{"compound": "alpha-tungsten monoboride", "lab value": "a = 3.115, c = 16.93 Å (α, MoB type)", "method": "rVV10", "cell length a [Å]": 3.156, "c-axis lattice parameter [Å]": 17.079}
{"compound": "cristobalite-like boron phosphate", "method": "AM05", "calculated band gap [eV]": 7.47}
{"compound": "Sr₂Bi₂O₅", "space_group": "No. 62", "method": "rev-vdW-DF2", "calculated band gap [eV]": 2.26}
{"compound": "α-BaZn2As2", "space_group": "Pnma", "lab value": "a = 10.01, b = 4.246, c = 10.91 Å (diffraction, on the paper's own axes)", "method": "vdW-DF3-opt2", "cell length a [Å]": 9.967, "unit-cell edge length b [Å]": 4.247, "c-axis lattice parameter [Å]": 10.875}
{"compound": "Ti4O7", "space_group": "P-1", "lab value": "Ti4O7 (phase not stated): optical gap = 0.25 eV (low-temperature phase, absorption onset near 5 um, optical absorption onset)", "method": "PBE+D3", "calculated band gap [eV]": 0.00}
{"compound": "thallium bismuth sulfide", "space_group": "No. 166", "lab value": "volume = 26.59 Å³/atom (295 K, diffraction)", "method": "BLYP", "volume [A^3/atom]": 29.9}
{"compound": "Bi₆Cu₃S₁₀I", "space_group": "No. 62", "method": "HSE", "calculated E_g^dir [eV]": 1.42}
{"compound": "delafossite silver gallium oxide", "space_group": "No. 166", "lab value": "bulk modulus = 169 GPa (3-layer polytype, powder, synchrotron XRD to 9.7 GPa)", "method": "LAK", "bulk modulus B_0 [GPa]": 144}
{"compound": "NdGaO3", "space_group": "Pnma", "lab value": "volume = 11.44 Å³/atom (diffraction)", "method": "HSEsol", "volume [A^3/atom]": 11.3}
{"compound": "lithium trivanadate", "space_group": "No. 11", "method": "r2SCAN+rVV10", "cell length a [Å]": 6.586, "unit-cell edge length b [Å]": 3.539, "c-axis lattice parameter [Å]": 11.670, "β [degrees]": 104.42}
{"compound": "zinc-blende BeSe", "space_group": "F-43m", "method": "r2SCAN+D4", "E_form [eV atom⁻¹]": -0.95}
{"compound": "9R-barium ruthenate", "lab value": "volume = 13.78 Å³/atom (diffraction)", "method": "r2SCAN+rVV10", "volume [A^3/atom]": 13.6}